First-principles data

Q: What does r²SCAN give for silicon replacing phosphorus (site 2 of 3) in Cu$_{4}$P$_{3}$Se$_{4}$ (space group P$\bar{1}$, triclinic) (1 out of 12)?
A: The a is 6.467 Å, the lattice constant b is 7.092 Å, the cell parameter along the c axis is 10.60 Å, the ⟨d⟩ from the doped site to its 4 NNs is 2.269 Å and the relative change in mean atomic volume is 0.026 %.

Q: What does r²SCAN give for Si substituting for P (next to 2 Al and 2 B) in GaAl3B2P6 (space group C2) (1 in 18)?
A: The a is 5.092 Å, the lattice constant b is 16.12 Å, the cell parameter along the c axis is 5.094 Å, the ⟨d⟩ from the doped site to its 4 NNs is 2.269 Å and the relative change in mean atomic volume is 0.285 %.

Q: What does r²SCAN give for BaYB12 (space group Fm-3m)?
A: The a is 8.347 Å.

Task: estimate the r²SCAN result for Hf$_{2}$Ge (space group I4/mcm, tetragonal).
Answer: a 6.606 Å and cell parameter along the c axis 5.277 Å
Experiment gives Hf2Ge (I4/mcm) a = 6.596, c = 5.291 Å (polycrystal, X-ray powder diffraction).

Task: estimate the r²SCAN result for magnesium replacing silver in a sheet of AgAuCl$_{4}$ (1 out of 6).
Answer: a 4.109 Å, lattice constant b 13.04 Å, thickness between the outermost atoms 3.232 Å, ⟨d⟩ from the doped site to its 4 NNs 2.514 Å and change in the in-plane area per atom -1.337 %

Task: estimate the r²SCAN result for SrNi$_{2}$P$_{2}$ (space group I4/mmm, tetragonal).
Answer: a 3.886 Å, cell parameter along the c axis 11.13 Å, ρ$_{calc}$ 5.275 g cm⁻³, average nearest-neighbour interatomic distance 2.429 Å and minimum nearest-neighbour distance 2.230 Å

Task: estimate the r²SCAN result for nitrogen replacing phosphorus (site 5 of 6) in ordered Ta$_{0.25}$Nb$_{0.75}$As$_{0.25}$P$_{0.75}$ (space group Cm, monoclinic) (1 out of 12).
Answer: a 15.25 Å, lattice constant b 3.334 Å, cell parameter along the c axis 11.95 Å, ⟨d⟩ from the doped site to its 6 NNs 2.403 Å and relative change in mean atomic volume -1.872 %

Q: What does r²SCAN give for MnIrPt$_{2}$ (space group P4/mmm, tetragonal)?
A: The a is 3.852 Å and the cell parameter along the c axis is 3.931 Å.

Task: estimate the r²SCAN result for nitrogen replacing oxygen (site 2 of 6) in SrLa$_{3}$Ti$_{4}$O$_{12}$ (space group Pmm2, orthorhombic) (1 out of 24).
Answer: a 5.543 Å, lattice constant b 7.848 Å, cell parameter along the c axis 5.586 Å, ⟨d⟩ from the doped site to its 2 NNs 1.944 Å and relative change in mean atomic volume -0.025 %

Task: estimate the r²SCAN result for Sc3TiIr4 (space group P4/mmm).
Answer: a 3.109 Å and cell parameter along the c axis 13.43 Å

Q: What does r²SCAN give for germanium replacing phosphorus (site 2 of 2) in Cu$_{3}$P$_{2}$O$_{8}$ (space group R3, rhombohedral) (1 out of 4) (remark: not the ground state)?
A: The a is 7.950 Å, the cell parameter along the c axis is 8.316 Å, the ⟨d⟩ from the doped site to its 4 NNs is 1.804 Å and the relative change in mean atomic volume is -1.415 %.

Task: estimate the r²SCAN result for chromium replacing molybdenum (site 4 of 5) in TiNbMo$_{5}$ (space group Fmm2, orthorhombic) (20% Cr substitution).
Answer: a 3.138 Å, lattice constant b 4.488 Å, cell parameter along the c axis 30.80 Å, ⟨d⟩ from the doped site to its 8 NNs 2.639 Å and relative change in mean atomic volume -3.521 %